{"compound": "Sr2BN2Br", "space_group": "R-3m", "system": "neutral Sr vacancy, 24-atom cell", "method": "DFT-LDA", "total magnetization of the cell [μB]": 2, "maximum local spin moment [μB]": 0.202}
{"compound": "YCrO3", "space_group": "Pnma", "system": "(100) surface, 5.6 Å film", "method": "MACE-MPA-0 (machine-learned potential)", "remark": "not the ground state", "specific surface energy [J/m^2]": 1.4}
{"compound": "Cs2PtI6", "space_group": "Fm-3m", "expt.": "optical gap 1.3 eV (powder, UV-vis-NIR with integrating sphere)", "method": "DFT (PBEsol)", "theoretical band gap Eg [eV]": 0.3}
{"compound": "Bi2Te3", "space_group": "#166", "system": "2D form, number of layers: 1", "expt.": "Bi2Te3 (R-3m): ionisation energy 5.3 eV (photoemission threshold)", "method": "DFT-LDA", "valence band maximum below the vacuum level [eV]": 5.5}
{"compound": "HfCo2Si2", "space_group": "#139", "system": "Ru_Co, substitution level 1/10", "method": "DFT (PBEsol)", "substitution energy E_sub [eV]": 0.4}
{"compound": "ε-Fe", "system": "(10-11) face, 11.2 Å thick film", "expt.": "Fe (Im-3m): mean surface energy 2.1 J/m² (generally measured just below the melting point)", "method": "DFT (PBEsol)", "remark": "doubtful: it includes the strain energy of another functional's geometry", "specific surface energy [J/m^2]": 3.7}
{"compound": "Zn2Cd3S3Se2", "space_group": "#8", "system": "Sb_S (next to 1 Cd and 3 Zn), substitution level 1/9", "method": "DFT (PBEsol)", "remark": "doubtful: the moment doesn't fit the electron count, so bands are partly filled on this k-mesh", "total magnetization of the cell [μB]": 0.879, "maximum local spin moment [μB]": 0.182}
{"compound": "Zn2Mg2S3Se", "space_group": "#156", "system": "(11-20) face, 9.8 Å thick film", "method": "revPBE", "valence band maximum below the vacuum level [eV]": 5.8}
{"compound": "Sn4Te3S3Se2", "system": "2D form", "method": "DFT (PBEsol)", "formation enthalpy [eV atom⁻¹]": -0.2}
{"compound": "InSc2YN4", "space_group": "#119", "method": "r2SCAN meta-GGA", "theoretical band gap Eg [eV]": 1.2}
{"compound": "WMoO6", "space_group": "Pm", "system": "sheet, 2 layers", "method": "DFT (PBE)", "remark": "doubtful", "electron affinity χ [eV]": 7.1}
{"compound": "rutile-type MnF2", "system": "v_Mn (q = 0), 24-site supercell", "expt.": "undoped MnF2 (rutile, P42/mnm): band gap 9.0 eV", "method": "r2SCAN+rVV10", "remark": "doubtful: the moment doesn't fit the electron count, so bands are partly filled on this k-mesh", "theoretical maximum gap around the Fermi energy [eV]": 1.572, "theoretical gap between the highest occupied and lowest unoccupied levels [eV]": 0.000}
{"compound": "tetragonal ZrO2", "system": "(100) face, 8.9 Å thick film", "method": "HSEsol", "valence band maximum below the vacuum level [eV]": 6.1}
{"compound": "Co3Mn", "space_group": "#47", "system": "(110) face, 8.1 Å thick film", "method": "r2SCAN meta-GGA", "remark": "doubtful: it includes the strain energy of another functional's geometry", "specific surface energy [J/m^2]": 1.8}
{"compound": "Ti2CN", "space_group": "R-3m", "system": "W substituting for Ti (next to 6 N), 6.25% W", "method": "vdW-DF-cx", "D(E) averaged from about 0.4 eV below to about 0.4 eV above EF [states/eV per atom]": 0.337}
{"compound": "Mo3WSSe7", "space_group": "#8", "method": "PET-MAD-S 1.6+D3(BJ) (machine-learned potential)", "V/N [Å³ per atom]": 20}
{"compound": "CsCl-type CoTi", "system": "(110) face, 10.5 Å thick film", "method": "DFT (PBE)", "specific surface energy [J/m^2]": 1.8}
{"compound": "In2AlGaS6", "space_group": "P1", "method": "DFT (PBEsol)", "theoretical band gap Eg [eV]": 1.4}
{"compound": "ScTlS2", "space_group": "P63/mmc", "system": "(11-20) surface, 9.3 Å film", "method": "DFT (PBEsol)", "specific surface energy [J/m^2]": 0.6}
{"compound": "Cs2ClBr", "space_group": "#166", "system": "(10-10) face, 8.9 Å thick film", "method": "DFT (PBEsol)", "electron affinity χ [eV]": 1.9}
{"compound": "TaN", "space_group": "P-62m", "system": "(10-10) surface, 16.5 Å film", "method": "DFT (PBEsol)", "D(E) averaged from about 0.2 eV below to about 0.2 eV above EF [states/eV per atom]": 0.236}
{"compound": "ZB InP", "system": "(110) face, 8.4 Å thick film", "expt.": "ionisation energy 5.85 eV ((110) face, photoemission)", "method": "DFT (PBE)", "valence band maximum below the vacuum level [eV]": 5.2}
{"compound": "theta-Al2O3", "system": "(110) face, 11.4 Å thick film", "expt.": "Al2O3 (phase not stated): mean surface energy 0.905 J/m² (polycrystal)", "method": "r2SCAN meta-GGA", "remark": "doubtful: it includes the strain energy of another functional's geometry", "specific surface energy [J/m^2]": 2.2}
{"compound": "rock-salt ScP", "space_group": "Fm-3m", "method": "rSCAN", "D(E) averaged from about 0.2 eV below to about 0.2 eV above EF [states/eV per atom]": 0.107}